Calculations on TlO (space group I4/mmm) with r2SCAN meta-GGA (remark: without LO-TO splitting) yield a top zone-centre optical mode of 457 1/cm.

With AFQMC, we obtain for Cs3H2F (space group P-3m1, trigonal) a cohesive energy of 2.407 eV per atom.

With r2SCAN+rVV10, we obtain for MgCd3SSe3 (space group R3m, rhombohedral) (+1% biaxial strain in the (0001) plane) a calculated direct gap Eg,dir of 1.327 eV.

Calculations on ordered Cd0.2Zn0.8Se (space group R3m, rhombohedral) with vdW-DF2 yield a cell volume per atom of 27.2 Å^3/atom.

Calculations on ordered Mg0.5Zn0.5Te (space group P-4m2, tetragonal) (-1.2% uniaxial strain along [001]) with GGA-PBEsol yield a total energy per atom referenced to zero strain of 0.477 meV atom⁻¹ and a σ (uniaxial, tension positive) of -0.379 GPa.

Calculations on Ni3In2Sn (space group R32) with DFT-LDA (remark: doubtful: it includes the strain energy of another functional's geometry) yield an E_mix (ref. NiSn and NiIn, both P63/mmc) of -5.027 meV atom⁻¹.

Calculations on LaLuSeS (space group Cm, monoclinic) with HSE06 hybrid DFT yield a density of states within about 0.4 eV of the Fermi energy of 0.336 states/eV per atom.

Calculations on ordered V2Si0.25Ge0.75 (space group P422, tetragonal) with GGA-PBEsol yield a C33 of 318.9 GPa, a C44 of 109.3 GPa, a Poisson's ratio (Hill) of 0.292, a vL (polycrystal) of 6.794 km/s, a shear sound speed (polycrystalline) of 3.682 km/s and a Debye temperature from elastic constants of 513.9 K.

With PET-OMAD-S (machine-learned potential), we obtain for BePb4S5 (space group Immm) (remark: without LO-TO splitting) a top zone-centre optical mode of 317 1/cm.

Calculations on Y2ZnAl (space group Imm2, orthorhombic) with PET-OMAD-S (machine-learned potential) yield a cell volume per atom of 22.3 Å^3/atom.

With GGA-PBEsol, we obtain for Hf2RuZn (space group P4/mmm, tetragonal) a C13 of 123.6 GPa, a C33 of 198.5 GPa, a C44 of 78.41 GPa, a polarization-averaged intraband plasma energy of 3.168 eV, an in-plane Drude plasma frequency of 3.066 eV and an ωp ∥ c of 3.362 eV.

Calculations on Fe4AlGe3 (space group Im-3m, cubic) with HSE06 hybrid DFT yield a calculated electronic band gap of 0.00 eV.

With SOGGA, we obtain for Ba2Mg2O2SeTe (space group P3m1, trigonal) (remark: doubtful: it includes the strain energy of another functional's geometry) an E_form of -1.98 eV per atom.

Calculations on In4Ga2P3As3 (space group P3m1, trigonal) (at 1 GPa) with r2SCAN meta-GGA (remark: without LO-TO splitting) yield a top zone-centre optical mode of 370 1/cm.

Calculations on Rb2KWS4 (space group I-42m) with HSE06 hybrid DFT yield an E_form of -0.98 eV per atom.

Calculations on CrPt5 (space group P4/mmm, tetragonal) with MS-B86bl yield a net spin moment of 0.42 Bohr magnetons per atom.

Experiment gives unstrained BaZnO2 (P3121) a volume of 16.84 Å³/atom (diffraction). With PET-MAD-S 1.6 (machine-learned potential), we obtain for BaZnO2 (space group P3_121, trigonal) (-3% uniaxial strain along [1-100]) a cell volume per atom of 16.6 Å^3/atom.

Calculations on AgAu (space group P4/nmm, tetragonal) (on the lattice of AgIn) with WC (remark: doubtful) yield an average vF of 10.68 10⁵ m/s.

Calculations on HfZn7 (space group Fm-3m) with PET-OMat-S (machine-learned potential) yield a B0 of 75 GPa.

With HSE06 hybrid DFT, we obtain for Sr2Ti2SnO8 (space group C2/m, monoclinic) a crystal density of 4.769 g/cm³, an average nearest-neighbor distance ⟨dNN⟩ of 2.026 angstrom, a unit-cell parameter a of 11.80 angstrom, a lattice parameter b of 6.153 angstrom, a c-axis length of 5.308 angstrom and a conventional-cell β of 110.7 deg.

Calculations on MgCd3SeTeS2 (space group Amm2, orthorhombic) with MACE-MPA-0 (machine-learned potential) yield a G_Hill of 14.64 GPa, an E_Hill of 39.49 GPa, a maximum phonon frequency at Γ (simulation cell) of 299.6 1/cm, an E_mix (ref. MgCd3SeTe3 and MgCd3SeS3, both Amm2) of 22.61 meV atom⁻¹, a Poisson's ratio (Hill) of 0.349 and a vL (polycrystal) of 3.738 km/s.

With HSE06 hybrid DFT, we obtain for Ru5Al (space group P-62m) a density of states within about 0.2 eV of the Fermi energy of 0.926 states/eV per atom.

Calculations on Au2SiS3 (space group Cmc2_1, orthorhombic) with r2SCAN meta-GGA yield a cell volume per atom of 23.9 Å^3/atom.

With r2SCAN meta-GGA, we obtain for MgCd2ZnSO3 (space group Pm, monoclinic) (-0.8% uniaxial strain along [010]) a total energy per atom referenced to zero strain of 0.266 meV atom⁻¹ and a σ (uniaxial, tension positive) of -0.683 GPa.

Calculations on double perovskite MgLa2GeO6 (at 10 GPa) with PBE0 (remark: without LO-TO splitting) yield a top zone-centre optical mode of 795 1/cm.

With HSE06 hybrid DFT, we obtain for Ta2WV2C5 (space group P3m1, trigonal) a calculated electronic band gap of 0.00 eV.

Calculations on MgLaAgP2 (space group P3m1, trigonal) with GGA-PBEsol (remark: without LO-TO splitting) yield a top zone-centre optical mode of 315 1/cm.

In experiments on Li2O (Fm-3m), the density is 2.013 g/cm³ (given as specific gravity). Calculations on Li2O (space group Pnma, orthorhombic) with r2SCAN meta-GGA yield a unit-cell parameter a of 5.055 angstrom, a lattice parameter b of 3.090 angstrom, a c-axis length of 5.813 angstrom, a crystal density of 2.186 g/cm³, an average nearest-neighbor distance ⟨dNN⟩ of 1.939 angstrom and a min. Li–1NN distance of 1.938 angstrom.

With HSE06 hybrid DFT, we obtain for VIrPd (space group P6_3/mmc, hexagonal) a C33 of 541.9 GPa, a C44 of 63.44 GPa, a Poisson's ratio (Hill) of 0.373, a vL (polycrystal) of 5.195 km/s, a shear sound speed (polycrystalline) of 2.334 km/s and a Debye temperature from elastic constants of 326.2 K.

With GGA-PBEsol, we obtain for Pd2NiRu5 (space group I4/mmm) (remark: without LO-TO splitting) a top zone-centre optical mode of 234 1/cm.

With r2SCAN meta-GGA, we obtain for TaRhPt (space group P6_3/mmc, hexagonal) a cell volume per atom of 15.5 Å^3/atom.

Calculations on Ti4Si3GeTe4 (space group I-42m) with GGA-PBEsol (remark: without LO-TO splitting) yield a top zone-centre optical mode of 369 1/cm.